Calculated properties

r2SCAN+rVV10 gives ordered Sn0.25Ge0.5Si0.25 (I-42d) a volume of 24.4 Å3/atom. r2SCAN+rVV10 gives Zn4MnS5 (P3m1) a volume of 19.7 Å3/atom. r²SCAN gives C3 Ga2 V5 (R-3m) a volume of 11.2 Å3/atom. r²SCAN gives Ga2 Pd2 Sm1 (I4/mmm) a volume of 18.6 Å3/atom. In the lab, it shows a volume of 18.52 Å³/atom (298 K, diffraction). r²SCAN gives Ba1 Ca1 O6 Sr1 W1 (Pc) a volume of 14.4 Å3/atom. GGA-PBEsol predicts that Al3 Co3 Si4 (Im-3m) has a volume of 13.0 Å3/atom. HSE predicts that Ba2Nb2O7 (C2/m) has a volume of 20.5 Å3/atom. r²SCAN predicts that Cd1 In1 Y2 (Fm-3m) has a volume of 26.2 Å3/atom. r2SCANh gives Ga2 Mg1 N4 Sn1 (I-42m) a volume of 12.5 Å3/atom. r²SCAN gives Pd5Cu2Au5 (C2/m) a volume of 15.4 Å3/atom. r²SCAN gives In1 Sc2 Se4 (Cmcm) a volume of 23.8 Å3/atom. r2SCAN+rVV10 predicts that Ag2CdSnSeS3 (Cm) has a volume of 24.9 Å3/atom. r²SCAN predicts that Rh6In3Sn2B2 (P-62m) has a volume of 16.1 Å3/atom. r2SCAN+rVV10 predicts that Fe1 Sb2 Y6 (P-62m) has a volume of 27.2 Å3/atom. As measured, it has a volume of 26.85 Å³/atom (diffraction). r²SCAN predicts that Ag7 Li1 O28 P8 (C2) has a volume of 12.4 Å3/atom. r²SCAN gives C40 NbSi2 (P6222) a volume of 14.6 Å3/atom. In the lab, it shows a volume of 14.60 Å³/atom (diffraction). r²SCAN predicts that Mg1 P1 Ru1 (Pnma) has a volume of 14.6 Å3/atom. r²SCAN gives In2 Pd2 Sc1 (P-3m1) a volume of 19.9 Å3/atom. r²SCAN predicts that Ga1 Nd2 Te1 (Cmcm) has a volume of 29.4 Å3/atom. GGA-PBEsol predicts that Be8 Pb1 Sb15 Si8 (C2) has a volume of 24.2 Å3/atom. r²SCAN predicts that BaLaAgTe3 (Cmcm) has a volume of 35.0 Å3/atom. r2SCANh gives Bi7 La1 O44 Ti16 (P1) a volume of 12.1 Å3/atom. HSE predicts that Mg2Ge3O8 (P63mc) has a volume of 10.2 Å3/atom. r²SCAN gives Sb3 Sc4 Se1 (R-3m) a volume of 24.1 Å3/atom. r²SCAN gives Al1 Co4 Ge3 (R3) a volume of 12.1 Å3/atom. r²SCAN predicts that Cu4 Pt3 Zn1 (Immm) has a volume of 13.2 Å3/atom. r²SCAN gives Au2 Ca5 (C2/c) a volume of 31.7 Å3/atom. Measurements on it find a volume of 31.50 Å³/atom (diffraction). r²SCAN gives Al1 B4 Cr2 V1 (Pmmm) (non-spin-polarized) a volume of 8.7 Å3/atom. r2SCAN+rVV10 predicts that Ca3 Ga1 La3 Si2 (P-62m) has a volume of 29.5 Å3/atom. r²SCAN gives I1 O4 P1 Pb2 (P2_1/c) a volume of 20.3 Å3/atom. GGA-PBEsol gives Ba3Al2Ge3 (Cmcm) a volume of 27.6 Å3/atom. r²SCAN gives HfZrO (P21/c) a volume of 15.5 Å3/atom.